DFT results

ordered Zr0.5Ti0.5N (P4/mmm, tetragonal), -2.4% isotropic strain within the (001) plane by PET-OMAD-S (machine-learned potential) (remark: without LO-TO splitting) -> maximum zone-center phonon frequency (no LO-TO splitting) 647 cm⁻¹
SrC2N2S2 (C2/c, monoclinic), -1% isotropic strain within the (001) plane by r2SCAN -> d_max from S to its first coordination shell 1.617 angstrom, strain perpendicular to the (001) plane 0.606 %
hexagonal-diamond Ge (P63/mmc) by LDA -> bulk modulus K 68 GPa [measured: Ge (diamond structure, Fd-3m): bulk modulus 77 GPa (single crystal)]
Pt3Cu3SnSb (Pmm2) by PBE -> DOS within ~0.2 eV of EF 0.469 states/eV per atom
LaScRu2O6 (R3, rhombohedral) by MACE-MPA-0 (machine-learned potential) -> heat of formation -2.20 eV per atom
CaNiSi2O6 clinopyroxene, +2% axial strain along [001] at fixed cross-section by MACE-MPA-0 (machine-learned potential) -> strain energy Es 3.029 meV/atom, uniaxial normal stress (compression negative) 4.195 GPa
In2AlSbAs2 (P3m1, trigonal) by PBE -> heat of formation -0.21 eV per atom
AgAlSSe (R3m, rhombohedral) by PBE -> lowest zone-center optical phonon frequency (negative if imaginary) 48.36 cm⁻¹
YGaN2 (P-4m2, tetragonal), +1.5% uniaxial strain parallel to [001] by PBE -> volume per atom 15.0 Å3/atom
α-NaVO2, -1.5% isotropic strain within the (001) plane by PBE (remark: not the ground state) -> calculated electronic band gap 0.00 eV
Se (Pbam, orthorhombic) by PET-MAD-S 1.6 (machine-learned potential) (remark: doubtful: it includes the strain energy of another functional's geometry) -> total-energy difference E − E_P3121 185.3 meV/atom
Pt4GeSi3 (Pm), +1% biaxial strain in the (010) plane by WC -> DOS within ~0.2 eV of EF 0.239 states/eV per atom
Li2AgAl (Fm-3m) by PBE -> elastic stiffness c44 49.11 GPa, Poisson's ratio νH in the Hill approximation 0.307
Ag2Se (Cmce, orthorhombic) by TPSS (remark: doubtful: it includes the strain energy of another functional's geometry) -> heat of formation 0.01 eV per atom [measured: Ag2Se (P212121): formation enthalpy -42.72 kJ/mol (powder, 298.15 K, EMF of solid-state galvanic cells)]
wurtzite CuCl (P63mc), -3% biaxial strain in the (0001) plane by PBEsol -> strain perpendicular to the (0001) plane 3.534 %
MnGa4 (Im-3m, cubic), +2.4% isotropic strain within the (001) plane by PBE -> volume per atom 18.3 Å3/atom
Mo9PtNiCu (P4mm, tetragonal) by MACE-MPA-0 (machine-learned potential) -> elastic stiffness c44 86.15 GPa, Poisson's ratio νH in the Hill approximation 0.391, isotropic aggregate VP 5.478 km/s, transverse sound velocity vt of the polycrystalline aggregate 2.315 km/s, θD from the mean sound velocity 316.5 K
PbGeO2 (Cmc2_1, orthorhombic) by PBEsol -> volume per atom 16.5 Å3/atom
ordered Sn0.5Ge0.5O (P4/nmm, tetragonal), +3% biaxial (001) strain at constant perpendicular cell length by rev-vdW-DF2 -> lowest zone-center optical phonon frequency (negative if imaginary) -125.9 cm⁻¹
Cu2InGaO4 (P-3m1, trigonal) by PBE -> volume per atom 12.7 Å3/atom
ordered PtSn0.5Si0.5 (Pmn2_1, orthorhombic), +2% isotropic strain within the (001) plane by r2SCAN+rVV10 -> calculated electronic band gap 0.00 eV
Pb2Si6C7Ge (P3m1, trigonal) by GFN1-xTB (tight binding) -> DOS within ~0.4 eV of EF 0.252 states/eV per atom
B3 ZnO by LDA -> calculated lowest direct bandgap 0.907 eV [measured: band gap 3.27 eV (zinc blende)]
GaAs (P6_3/mmc, hexagonal) by AM05 (remark: doubtful: it includes the strain energy of another functional's geometry) -> E − EZB 316.1 meV/atom